First-principles data

Crystal; Space group; System; Functional; Remark; Result; expt.
SnCdPbTe3; P1; -; LDA; -; calculated ε(lowest unoccupied) − ε(highest occupied) 0.000 eV; -
W2Ta5Ti5; C2/m; substitutional Nb on the Ta site (site 1 of 3), site fraction 1/15; r2SCAN+D3(BJ); -; N(E) within ~0.4 eV of E_F 1.256 states/eV per atom; -
(100)-oriented Al3IrLa surface; I4mm; d_slab = 6.4 Å; LDA (VWN); doubtful: it includes the strain energy of another functional's geometry; surface energy per unit area 1.51 J m⁻²; -
CoZrSiGe; R3m; -; r²SCAN; -; "lattice parameter a 3.842 Å; c lattice constant 14.14 Å"; -
NiAu4Cu5; P4/mmm; (110) surface, 4.1 Å film; PBEsol; -; N(E) within ~0.2 eV of E_F 0.642 states/eV per atom; -
WTa2HfSi2; Fmm2; substitutional Al on the Si site, site fraction 1/12; r²SCAN; -; "lattice parameter a 5.066 Å; unit-cell parameter b 8.769 Å; c lattice constant 8.752 Å; mean distance between the dopant and its 10 nearest neighbours 2.646 Å; relative change in volume per atom 0.540 %"; -
Ni2PtFe3; P4/mmm; -; PBEsol; -; ΔH_f -0.06 eV atom⁻¹; -
Sn2ZnO3; Pmn21; neutral O vacancy (next to 2 Sn and 1 Zn), 24-atom cell, from the pure elements; vdW-DF-C09; doubtful: it includes the strain energy of another functional's geometry; formation energy 3.43 eV; -
akimotoite (MgSiO3); R-3; Pd substituting for Mg, 1 in 8; mBEEF; -; "total magnetization of the cell 1.999 μB; max. atomic spin moment m_s 1.374 μB"; -
copper(III) fluoride; Im-3; neutral F interstitial, supercell of 32 atoms; r²SCAN; doubtful: the cells may differ in a second way, such as a distortion that only some of them made, so their differences needn't come from the stated change; N(E) within ~0.4 eV of E_F 0.413 states/eV per atom; -
(11-20)-oriented In4ZnP4S surface; R3m; d_slab = 6.2 Å; PBEsol; -; calculated VBM–CBM gap 0.62 eV; -
Ni7PdFe4; P-1; neutral Ni on the Fe site (next to 3 Fe, 8 Ni and 1 Pd), supercell of 24 atoms; HSE06; -; "N(E) within ~0.4 eV of E_F 0.290 states/eV per atom; spin polarization P close to the Fermi level -31.16 %; total magnetization of the cell 35.62 μB; max. atomic spin moment m_s 3.425 μB"; -
(100)-oriented ZnPt3Ti2 surface; C2/m; d_slab = 8.2 Å; r2SCAN+rVV10; -; total magnetic moment per atom 0.10 μ_B/atom; -
Mg6AuZn; I4/mmm; (100) surface, 4.6 Å film; HSE06; doubtful: it includes the strain energy of another functional's geometry; surface energy per unit area 0.76 J m⁻²; -
BaPbCl4; P4/mmm; -; r²SCAN; -; ΔH_f -2.14 eV atom⁻¹; -
Mo4TaTi; Cmmm; -; PBEsol; -; Debye temperature (elastic) 423.4 K; -
(110)-oriented In2YBa surface; P4/mmm; d_slab = 13.8 Å; r²SCAN; -; "mean nearest-neighbor separation 3.294 Å; vertical distance between the film's topmost and bottommost nuclei 12.08 Å; closest atom–atom distance 3.077 Å"; -
2H beta-gallium selenide; -; -; RS-DDH; -; "calculated max. energy gap near E_F 1.966 eV; calculated ε(lowest unoccupied) − ε(highest occupied) 1.966 eV"; band gap 1.98 eV (295 K, optical absorption)
Sc3Ta2NbC6; C2/m; -; r2SCAN+SOC; -; calculated VBM–CBM gap 0.00 eV; -
Al4YSr; F-43m; neutral Sr vacancy defect, 24-atom cell, chemical potentials of the pure elements; PBEsol; -; formation energy 1.70 eV; -
(001)-oriented HfCdF6 surface; Fm-3m; d_slab = 8.4 Å; rev-vdW-DF2; -; electron affinity χ 4.91 eV; -
(100)-oriented MoTa3 surface; C2/m; d_slab = 9.2 Å; r²SCAN; -; "mean nearest-neighbor separation 2.714 Å; vertical distance between the film's topmost and bottommost nuclei 6.740 Å; closest atom–atom distance 2.693 Å"; -
(11-20)-oriented Ti2HfSiC4 surface; P3m1; d_slab = 8.4 Å; r²SCAN; -; electron affinity χ 2.94 eV; -
Zn4Mg3S2Se5; R3m; neutral S interstitial, supercell of 42 atoms; HSE12s; -; "calculated max. energy gap near E_F 2.805 eV; calculated ε(lowest unoccupied) − ε(highest occupied) 2.805 eV"; -